tetragonal Ni₂TlSe₂ (space group I4/mmm) / MACE-MPA-0 (machine-learned potential) / formation enthalpy: -0.27 eV atom⁻¹
monoclinic HfSiO₄ (space group P2₁/c) / LAK / calculated band gap E_g: 3.75 eV; vs expt.: HfSiO4 (amorphous): band gap = 6.0 eV
TiVGe4 (space group F222), (110) surface, 4.3 Å film / SevenNet-0 (machine-learned potential) / surface energy σ: 0.77 J/m^2
InPdAu3Sn3 (space group Pm), Sb substituting for Sn (next to 3 Au, 2 Pd and 2 Sn), 16.7% Sb / GGA-PBEsol / DOS near E_F (about ±0.4 eV): 0.377 states/eV per atom
FeB4 (space group Pnnm), (001) surface, 9.0 Å film / r²SCAN (remark: doubtful) / DOS near E_F (about ±0.2 eV): 0.354 states/eV per atom
cubic Ba₂AgSb (space group Fm3̄m), Cd dopant on an Ag site (CdAg), 1 of 8 replaced / PBE+D3(BJ) / calculated largest energy gap near the Fermi level: 0.274 eV / calculated HOMO-LUMO gap: 0.000 eV
tetragonal Al₂SbAs (space group P4̄m2), P dopant on an As site (PAs), 1 of 8 replaced / GGA-PBEsol (remark: doubtful) / ΔE_sub: -0.15 eV
In5PAs2Sb2 (space group R3m), (11-20) surface, 6.7 Å film / DFT-LDA / VBM depth below vacuum: 5.02 eV
4H-Ge, neutral Cu interstitial defect (Cuᵢ), 32-atom supercell, referenced to the pure elements / GGA-PBEsol / E_f: 1.52 eV
orthorhombic SrRuO₃ (space group Imma), K dopant on a Sr site (KSr), 1 of 6 replaced / r²SCAN / DOS near E_F (about ±0.4 eV): 0.232 states/eV per atom / spin polarization near E_F: -72.63 % / net spin magnetisation per cell: 13 μ_B / maximum atom-resolved spin moment: 1.181 μ_B
orthorhombic Ta₃Mn₃Sb₂ (space group Pmm2), neutral Ta-on-Sb antisite (TaSb) (site 1 of 2), 32-atom supercell, referenced to the pure elements / MACE-MPA-0 (machine-learned potential) / E_f: 0.14 eV
hexagonal HfZrN₂ (space group P6̄m2) / GGA-PBEsol / DOS near E_F (about ±0.2 eV): 0.264 states/eV per atom
orthorhombic BaI2 (space group Pnma), (010) surface, 10.9 Å film / r²SCAN / VBM depth below vacuum: 6.99 eV
monoclinic CSi₇ (space group Cm), (010) slab, d_slab = 5.4 Å / PW91 / DOS near E_F (about ±0.2 eV): 0.214 states/eV per atom
monoclinic Mg₂Ge₂As₃P (space group C2) / GGA-PBE / density: 3.768 g/cm3 / mean nearest-neighbour (NN) spacing: 2.455 Å / lattice parameter a: 12.58 Å / unit-cell edge length b: 5.988 Å / c: 5.940 Å / lattice angle β of the conventional cell: 117.7 degrees
tetragonal Sc₂AlN₃ (space group I4/mmm), (001) slab, d_slab = 19.5 Å / GGA-PBEsol / surface energy σ: 1.06 J/m^2
Pt₂Ni, (0001) slab, around 13 Å thick, {111} surface in the parent cubic setting / DFT-LDA / DOS near E_F (about ±0.2 eV): 1.645 states/eV per atom / spin polarization near E_F: -56.16 % / maximum atom-resolved spin moment: 0.883 μ_B
Na2LiSbO4 (space group P-6m2) / GGA-PBE / calculated band gap E_g: 0.00 eV
tetragonal TaRhCo₂ (space group P4/mmm), neutral Rh vacancy (VRh), 32-atom simulation cell / GGA-PBEsol / mean outward relaxation of the nearest neighbours around the defect: -0.042 Å / maximum change in position of a host atom: 0.093 Å
MnCoPdNi (space group Pmm2) / BLYP / magnetic moment: 1.55 Bohr magnetons per atom
triclinic HfTiZr₂O₈ (space group P1) / PBEsol0 / calculated band gap E_g: 5.56 eV
orthorhombic Zr₃TiN₂ (space group Amm2), (010) slab, d_slab = 3.8 Å / r²SCAN (remark: doubtful: it includes the strain energy of another functional's geometry) / surface energy σ: 2.29 J/m^2
Ti (space group Fm-3m) / GGA-PBEsol / DOS near E_F (about ±0.2 eV): 1.645 states/eV per atom / average band velocity magnitude at E_F: 3.566 10⁵ m/s
Pt₂Ga₃, (0001) slab, around 10 angstroms thick, outermost gallium swapped out for aluminum / r²SCAN / work function: 4.17 eV
MnP-type NiSi (space group Pnma), (100) slab, d_slab = 10.3 Å / GGA-PBE / surface energy σ: 2.08 J/m^2
rhombohedral Tl₂O (space group R3̄m), freestanding sheet, 2 ML / rev-vdW-DF2 / calculated band gap E_g: 0.90 eV
Al2B4N3P3 (space group Cm) / GGA-PBEsol / volume: 10.4 Å3/atom
monoclinic NiZnGa₄ (space group C2/m), (100) slab, d_slab = 13.3 Å / PET-OMat-S (machine-learned potential) / surface energy σ: 0.64 J/m^2
rhombohedral Sb₂Te₃ (space group R3̄m), freestanding sheet, 2 ML / r²SCAN+D3(BJ) / VBM depth below vacuum: 4.69 eV
B1 CeTe / GGA-PBE / DOS near E_F (about ±0.2 eV): 3.856 states/eV per atom / spin polarization near E_F: 76.43 % / maximum atom-resolved spin moment: 0.866 μ_B; vs expt.: ordered moment = 0.3 μB (for Ce)
monoclinic HfZrSe₄ (space group C2/m), freestanding sheet, 4 ML / PBE+D3(BJ) / mean nearest-neighbour (NN) spacing: 2.672 Å / thickness between the outermost atoms: 21.37 Å / average interlayer distance d: 6.061 Å
wurtzite MgTe, (101̄0) slab, d_slab = 4.0 Å / LAK (remark: doubtful: it includes the strain energy of another functional's geometry) / surface energy σ: 0.30 J/m^2